rock-salt CaO [Fm3̄m, No. 225], +2.4% uniaxial strain along [110], other dimensions held
functional: r2SCAN+rVV10
calculated smallest direct gap: 4.469 eV
observed: unstrained CaO (NaCl structure, Fm-3m): smallest direct gap = 6.88 eV (2 K, at X)

RuNi₂Pt₂Pd [P4/mmm, No. 123], -2% biaxial strain in the (001) plane
functional: HSEsol
calculated VBM–CBM gap: 0.0 eV

CoPt₂AgAl₄ [Pmmm, No. 47]
functional: DFT-LDA
calculated VBM–CBM gap: 0.0 eV

Mn₃Ir [P6₃/mmc, No. 194], at 2 GPa
functional: HSE06 hybrid DFT
cell volume per atom: 11 Å³ per atom

AgLiCdSiSe₄ [I4̄, No. 82]
functional: PBE0
cell volume per atom: 25 Å³ per atom

monoclinic BaBiO3 [C2/m], at 12 GPa
functional: r2SCAN meta-GGA
cell volume per atom: 15 Å³ per atom
observed: BaBiO3 (C2/m) at ambient pressure: volume = 16.42 Å³/atom (diffraction)

Fe3Pt2PdNi6 [Pmm2]
functional: r2SCAN meta-GGA
remark: doubtful: it includes the strain energy of another functional's geometry
E_f: -0.2 eV per atom

SnSi₅ [P3m1, No. 156]
functional: GGA-PBEsol
E_f: 0.1 eV per atom